At the PBEsol level, ordered CeSeBr₀.₅Cl₀.₅ (space group #115) (-1% axial strain in the [001] direction) shows a calculated band gap of 0.00 eV.

Experimentally, unstrained URhAl (P-62m) has a band gap of 0 eV (a metal, no gap). At the HISS level, URhAl (space group #189) (+1.5% axial strain in the [0001] direction) shows a calculated band gap of 0.00 eV.